compound, space group, system, functional, remark, result, measured
HfPtS4, P2/m, (100)-plane biaxial strain: +1.5%, PBE+D3(BJ), -, longest distance from Pt to its first shell of neighbours 2.445 Å; strain normal to the (100) plane -1.338 %, -
In2GaSe3, C2/m, -, PET-OMat-S+D3(BJ) (machine-learned potential), -, formation energy -0.48 eV/atom, -
corundum-type Mg4Ta2O9, P-3c1, (11-20)-plane biaxial strain: +2.4%, DFT (r2SCAN), -, "hole mass (harmonic mean over directions) 1.230 m_e; energy relative to the unstrained cell 10.94 meV/atom; mean in-plane stress, positive in tension 6.870 GPa", -
In2FeAlO6, C2/m, -, SevenNet-0 (machine-learned potential), -, lowest optical phonon at the zone centre (negative if imaginary) -198.4 cm⁻¹, -
Nb2SnMoS8, -, "sheet, +0.8% uniaxial strain along a shortest lattice vector", GFN1-xTB (tight binding), -, "density of states within about 0.2 eV of the Fermi level 0.607 states/eV per atom; energy relative to the unstrained cell 0.285 meV/atom; uniaxial stress, positive in tension 0.430 N/m", -
RbLiS, P4/nmm, -, PBEsol+D3(BJ), -, volume 21.4 Å³/atom, volume 23.67 Å³/atom (diffraction)
Y2HgP2Br2, R3m, -, AM05, doubtful, density of states within about 0.4 eV of the Fermi level 0.167 states/eV per atom, -
CaBrCl, P2/m, +1.2% biaxial strain in the (001) plane, DFT (PBEsol), -, lattice constant a 6.604 Å; lattice constant b 4.273 Å; lattice constant c 6.462 Å; density 2.839 g/cm³; mean distance to the nearest neighbour 2.772 Å; shortest distance from Br to its first shell of neighbours 2.867 Å, -
MgCd2S2Se, P3m1, (11-20)-plane biaxial strain: -1.6%, MACE-MPA-0 (machine-learned potential), -, volume 26.1 Å³/atom, -
Al2O3, R3m, -, DFT (PBEsol), without LO-TO splitting, highest zone-center phonon 848 cm-1, "Al2O3 (corundum, R-3c): highest zone-centre phonon 751 cm⁻¹ (ceramic, Raman backscattering)"
Na2Ag2SeTe, P4mm, -, DFT (PBE), doubtful: it includes the strain energy of another functional's geometry, formation energy -0.56 eV/atom, -
NbMo, Cmm2, (001)-plane biaxial strain: -1%, PET-OMAD-S (machine-learned potential), -, volume 16.2 Å³/atom, -
ScBiAl2O6, P-3m1, -, MACE-MPA-0 (machine-learned potential), -, shear modulus (Hill average) 70.35 GPa; Young's modulus (Hill average) 184.8 GPa; elastic constant C11 214.2 GPa; elastic constant C12 123.6 GPa; elastic constant C13 134.4 GPa; elastic constant C33 288.7 GPa, -
FeSb, Cmcm, (001)-plane biaxial strain: -2.4%, DFT (LDA), -, density of states within about 0.4 eV of the Fermi level 0.850 states/eV per atom; largest spin moment on one atom 1.609 μB, -
MgZnHf2O6, R3, (0001)-plane biaxial strain: -0.8%, HSE06@PBE, -, calculated band gap 6.47 eV, -
Cd3SSeTe, P3m1, -, PBE+D3, -, shear modulus (Hill average) 12.39 GPa; Young's modulus (Hill average) 34.23 GPa; elastic constant C11 68.61 GPa; elastic constant C12 39.69 GPa; elastic constant C13 34.95 GPa; elastic constant C33 76.51 GPa, -
TiSe2, P42/nmc, same cell size and shape as ZrSe2, DFT (PBEsol), -, mean distance to the nearest neighbour 2.612 Å; mean distance from the Ti site to its 8 nearest neighbours 2.851 Å, -
CoNbS4, -, "sheet, +0.5% uniaxial strain along a shortest lattice vector", DFT (PBE), -, "energy relative to the unstrained cell 0.141 meV/atom; uniaxial stress, positive in tension 0.463 N/m", -
PbMnO4, P21/c, -, PBE+U, -, magnetic moment 0.17 μB/atom, -
Fe3Co2, P4/mmm, -, DFT (PBE), -, density 8.237 g/cm³; mean distance to the nearest neighbour 2.460 Å; lattice constant a 2.840 Å; lattice constant c 14.26 Å; mean distance from the Co site to its 12 nearest neighbours 2.588 Å, -
Co2PtNiAl4, P4/mmm, -, revPBE, -, density of states within about 0.2 eV of the Fermi level 0.430 states/eV per atom, -
Cs2PbSnI6, P4/m, -, DFT (PBEsol), -, volume 46.3 Å³/atom, -
Al2SeTe2, R-3m, -, DFT (LDA), -, density of states within about 0.2 eV of the Fermi level 0.276 states/eV per atom, -
ordered Ge0.875Si0.125, P3m1, -, optB88-vdW, -, volume 24.0 Å³/atom, -
Nb3WS8, Imm2, -, GFN1-xTB (tight binding), doubtful: this method may have relaxed the cell to another structure than the given one; without LO-TO splitting, highest zone-center phonon 378 cm-1, -
La5Re3CoO16, P-1, -, PBE+U, -, largest spin moment on one atom 2.640 μB, -
ε-LiV2O5, -, -, DFT (LDA), -, magnetic moment 0.00 μB/atom, -
Ba2ZrHfO6, P4/mmm, -, DFT (PBEsol), -, volume 14.4 Å³/atom, -
Li6ZnO4, P42/nmc, +1% biaxial strain in the (001) plane, PET-OMAD-S (machine-learned potential), -, volume 9.0 Å³/atom, -
InB3Sb4, Pm, -, DFT (PBE), -, density 5.940 g/cm³; mean distance to the nearest neighbour 2.364 Å; lattice constant a 6.550 Å; lattice constant b 3.834 Å; lattice constant c 7.062 Å; β of the conventional cell 90.04 °, -
MnBi2P2I2, R-3m, (0001)-plane biaxial strain: -1.5%, DFT (LDA), -, volume 25.1 Å³/atom, -
LiNbO3, C2/m, under uniaxial strain of +0.5% in the [010] direction, DFT (LDA), -, calculated smallest direct gap 3.664 eV, "unstrained LiNbO3 (R3c): smallest direct gap 3.9 eV (single crystal, 298 K, direct transition)"